{"compound": "fcc Ir", "space_group": "Fm-3m", "method": "r²SCAN, Reuss's bound at 300 K", "Reuss bulk modulus at 300 K by r2SCAN [GPa]": 366.4, "measured": "bulk modulus = 355 GPa (fcc, 300 K)"}
{"compound": "ZrGeO4", "space_group": "I41/a", "method": "r²SCAN, Reuss's bound at 300 K", "Reuss bulk modulus at 300 K by r2SCAN [GPa]": 217.0, "measured": "bulk modulus = 238 GPa (high-pressure angle-dispersive powder X-ray diffraction)"}
{"compound": "FeCo3", "space_group": "Fm-3m", "method": "r²SCAN, Reuss's bound at 300 K", "Reuss bulk modulus at 300 K by r2SCAN [GPa]": 194.0}
{"compound": "cadmium germanium phosphide chalcopyrite", "method": "r²SCAN, Reuss's bound at 300 K", "Reuss bulk modulus at 300 K by r2SCAN [GPa]": 71.8}
{"compound": "monoclinic Ge1 Si3 Ti4", "space_group": "P21/m, No. 11", "method": "r²SCAN, Reuss's bound at 300 K", "Reuss bulk modulus at 300 K by r2SCAN [GPa]": 143.2}
{"compound": "perovskite strontium chromite", "method": "r²SCAN, Reuss's bound at 300 K", "Reuss bulk modulus at 300 K by r2SCAN [GPa]": 179.6, "measured": "bulk modulus = 178 GPa (perovskite, 298 K, high-pressure x-ray diffraction)"}
{"compound": "normal spinel magnesium aluminum oxide", "method": "r²SCAN, Reuss's bound at 300 K", "Reuss bulk modulus at 300 K by r2SCAN [GPa]": 193.1, "measured": "bulk modulus = 194 GPa (300 K)"}
{"compound": "monoclinic GdNbO4 (gadolinium niobate)", "space_group": "C2/c, No. 15", "method": "r²SCAN, Reuss's bound at 300 K", "Reuss bulk modulus at 300 K by r2SCAN [GPa]": 128.5, "measured": "bulk modulus = 164 GPa (powder, high-pressure X-ray diffraction)"}